Calculated properties

When Si3C2Ge (I-4m2) is calculated with PBE, the theoretical bandgap energy is 0.0 eV.
We ran rev-vdW-DF2 on CoCl2 (C2/m) (remark: not the ground state) and found that its highest spin moment of any atom is 2.421 Bohr magnetons. Experimentally, CoCl2 (rhombohedral, R-3m) has an ordered moment of 3.1 μB (for Co, neutron diffraction).
We ran r²SCAN on ordered Sn0.5Ge0.5S (R-3m) (keeping the SnGeSe2 lattice) and found that its theoretical smallest direct gap is 0.220 eV.
We ran PBE on BaNiO3-type BaZrSe3 and found that its lattice constant a is 7.239 Å, its unit-cell parameter c is 6.442 Å, its theoretical density is 5.287 g/cm³, its mean nearest-neighbour (NN) spacing is 2.882 Å, its shortest Ba–X distance (X in the first shell) is 3.620 Å and its longest Ba–neighbour distance in the first coordination sphere is 3.800 Å.
We ran LDA (VWN) on VSn2S6 (P-3m1) (+3% [0001] uniaxial strain) and found that its magnetic moment per atom is 0.1 Bohr magnetons per atom.
We ran r²SCAN on TiO2 (P3121) and found that its electron band mass is 1.21 m0. As measured, TiO2 (anatase, I41/amd) has an electron mass of 1 m_e (approximate).
We ran PET-OMat-S (machine-learned potential) on BiInN2 (R-3m) (remark: without LO-TO splitting) and found that its highest optical phonon frequency at Γ is 432 1/cm.
When ordered In0.5Al0.5P0.5Sb0.375As0.125 (R3m) ((0001) biaxial strain, ε = +0.5%) is calculated with PBE, the out-of-plane strain ε⊥ for the (0001) orientation is -0.258 %.
When AlN ((10-10) biaxial strain, ε = -0.5%) is calculated with revPBE+D3(BJ), the mean atomic volume is 10 Å3/atom. Experimentally, unstrained AlN (P63mc) has a volume of 10.43 Å³/atom (diffraction).
We ran r²SCAN on K2MnFeF8 (P21/c) and found that its highest spin moment of any atom is 4.260 Bohr magnetons.
We ran LDA+U on perovskite RbMnF3 (Pm-3m) and found that its θD from the mean sound velocity is 370.8 K. Experimentally, RbMnF3 (Pm-3m) has a Debye temperature of 376.7 K (perovskite (cubic), 300 K, from elastic constants, from room-temperature elastic constants, Hill average, ultrasonic pulse).
When SrZn2N2 (P-3m1) is calculated with PET-OMAD-S (machine-learned potential), the E_f is -0.4 eV per atom.
When Al6N3PAs2 (Cm) is calculated with r2SCAN+rVV10 (remark: doubtful: it includes the strain energy of another functional's geometry), the E_f is -0.9 eV per atom.
When Ag3Cu3Sn2 (Pm) ((001) biaxial strain, ε = +1.5%) is calculated with PBEsol, the longest Sn–neighbour distance in the first coordination sphere is 3.032 Å and the out-of-plane strain ε⊥ for the (001) orientation is -1.299 %.
When Li2NbAsO6 (R-3) (keeping the Li2NbSbO6 lattice) is calculated with PBE, the harmonic mean of the directional hole effective masses is 2.633 m0.
When MoTe2 (Pa-3) is calculated with PBE, the elastic tensor component C44 is 32.15 GPa, the highest spin moment of any atom is 1.667 Bohr magnetons, the ν (Hill average) is 0.290, the polycrystalline longitudinal elastic wave velocity vl is 4.243 km s⁻¹, the shear sound speed (polycrystalline) is 2.308 km s⁻¹ and the θD from the mean sound velocity is 259.5 K.